[r²SCAN] Ti2HfBaO7 [Imma, orthorhombic]: unit-cell edge length a = 6.894 Å, b-axis length = 7.394 Å, cell length c = 10.63 Å, density ρ = 6.416 g/cc, ⟨dNN⟩ = 2.017 Å
[PBE] BaPSe3 [P2_1/c, monoclinic], +0.8% uniaxial strain along [001]: unit-cell edge length a = 7.138 Å, b-axis length = 8.102 Å, cell length c = 12.58 Å, density ρ = 4.458 g/cc, ⟨dNN⟩ = 2.439 Å, shortest P nearest-neighbour distance = 2.203 Å [experimental value: BaPSe3 (P21/c): a = 7.046 Å (single crystal, single-crystal X-ray diffraction, on the paper's own axes)]
[PBEsol] AgNiSi4 [P4/mmm, tetragonal]: unit-cell edge length a = 3.763 Å, cell length c = 6.514 Å, density ρ = 5.021 g/cc, ⟨dNN⟩ = 2.396 Å, shortest Ag nearest-neighbour distance = 2.642 Å, largest Ag–ligand distance in the first coordination shell = 2.642 Å
[PBEsol] Al2Pt4CoMn [R-3m, rhombohedral], at 10 GPa: unit-cell edge length a = 4.226 Å, cell length c = 20.73 Å, density ρ = 14.74 g/cc, ⟨dNN⟩ = 2.566 Å, shortest Mn nearest-neighbour distance = 2.592 Å, largest Mn–ligand distance in the first coordination shell = 2.592 Å
[PBEsol] CdCrSe2 [R3m], -2% uniaxial strain along [11-20]: unit-cell edge length a = 4.158 Å, cell length c = 20.76 Å, density ρ = 5.244 g/cc, ⟨dNN⟩ = 2.514 Å, shortest Cd nearest-neighbour distance = 2.608 Å, largest Cd–ligand distance in the first coordination shell = 2.639 Å
[PBEsol] ordered Ga0.5Al0.5N [P3m1, trigonal], +0.5% biaxial strain in the (0001) plane: unit-cell edge length a = 3.162 Å, cell length c = 5.083 Å, density ρ = 4.706 g/cc, ⟨dNN⟩ = 1.913 Å, shortest Al nearest-neighbour distance = 1.900 Å, largest Al–ligand distance in the first coordination shell = 1.912 Å
[PBE] CsHoCoSe3 [Cmcm]: unit-cell edge length a = 4.106 Å, b-axis length = 16.29 Å, cell length c = 10.85 Å
[r²SCAN] pyrite-type ruthenium disulfide: unit-cell edge length a = 5.632 Å, density ρ = 6.142 g/cc, ⟨dNN⟩ = 2.245 Å, shortest Ru nearest-neighbour distance = 2.360 Å, largest Ru–ligand distance in the first coordination shell = 2.360 Å [experimental value: a = 5.6 Å (pyrite, 298 K, X-ray diffraction), density = 6.22 g/cm³ (laurite, from X-ray cell)]
[PBEsol] AlGaAsSb [P3m1, trigonal], +1% biaxial strain in the (0001) plane: unit-cell edge length a = 4.202 Å, cell length c = 6.835 Å, density ρ = 4.662 g/cc, ⟨dNN⟩ = 2.526 Å, shortest Al nearest-neighbour distance = 2.531 Å, largest Al–ligand distance in the first coordination shell = 2.672 Å
[PBE] AlScSi2O7 [C2, monoclinic], -0.75% biaxial strain in the (100) plane: unit-cell edge length a = 6.380 Å, b-axis length = 8.165 Å, cell length c = 4.599 Å, density ρ = 3.403 g/cc, ⟨dNN⟩ = 1.702 Å, shortest Al nearest-neighbour distance = 1.911 Å
[PBEsol] Ta4ZrC5 [R-3m, rhombohedral]: unit-cell edge length a = 3.167 Å, cell length c = 38.83 Å, density ρ = 12.92 g/cc, ⟨dNN⟩ = 2.229 Å, shortest C nearest-neighbour distance = 2.217 Å, largest C–ligand distance in the first coordination shell = 2.303 Å
[PBEsol] ordered Na0.5Li0.5S [P6_3/mmc, hexagonal], -3% biaxial strain in the (0001) plane: unit-cell edge length a = 4.009 Å, cell length c = 10.49 Å, density ρ = 2.139 g/cc, ⟨dNN⟩ = 2.396 Å, shortest Li nearest-neighbour distance = 2.546 Å, largest Li–ligand distance in the first coordination shell = 2.546 Å
[PBE+U] Cr4Mn3SrO12 [Im-3, cubic]: unit-cell edge length a = 7.503 Å
[PBEsol] NbTi7N8 [C2/m, monoclinic], -1% uniaxial strain along [100]: unit-cell edge length a = 19.44 Å, b-axis length = 2.993 Å, cell length c = 5.195 Å, density ρ = 5.957 g/cc, ⟨dNN⟩ = 2.096 Å, shortest N nearest-neighbour distance = 2.073 Å
[PBE] Zn3MgS2Se2 [P3m1, trigonal], -1.5% uniaxial strain along [0001]: unit-cell edge length a = 4.004 Å, cell length c = 12.92 Å, density ρ = 4.096 g/cc, ⟨dNN⟩ = 2.418 Å, shortest Se nearest-neighbour distance = 2.456 Å, largest Se–ligand distance in the first coordination shell = 2.510 Å
[PBE] VTi3O8 [Immm, orthorhombic], +0.5% uniaxial strain along [010]: unit-cell edge length a = 5.878 Å, b-axis length = 6.564 Å, cell length c = 6.566 Å, density ρ = 4.228 g/cc, ⟨dNN⟩ = 1.943 Å, shortest O nearest-neighbour distance = 1.922 Å